Computed values

According to PBEsol, hexagonal Au2Cu [P63/mmc] has a volume of 15.3 Å³ per atom.
According to PBE, tetragonal bismuth oxytelluride (Bi2O2Te) [I4/mmm] has a volume of 20.8 Å³ per atom.
At the PBEsol level, rutile-type silicon dioxide shows a volume of 7.8 Å³ per atom. When it is measured, the volume is 7.77 Å³/atom (300 K, diffraction).
According to PET-OMAD-S (machine-learned potential), rhombohedral Pb6ZnSe7 [R-3m] (+2.4% uniaxial strain parallel to [0001]) has a volume of 26.9 Å³ per atom.
At the PBEsol level, PtNi3 [R-3m] (no spin) shows a volume of 11.8 Å³ per atom.
At the r²SCAN level, Hf8C3N3 [C2/m] (C2/m order with 33% unlike pairs) shows a volume of 13.6 Å³ per atom.
At the r²SCAN level, rhombohedral ordered AlP0.4As0.6 [R3m] ((0001) biaxial strain, ε = -0.5%) shows a volume of 21.7 Å³ per atom.
At the LDA level, cubic Mg3AsH3 [Pm-3m] shows a volume of 16.5 Å³ per atom.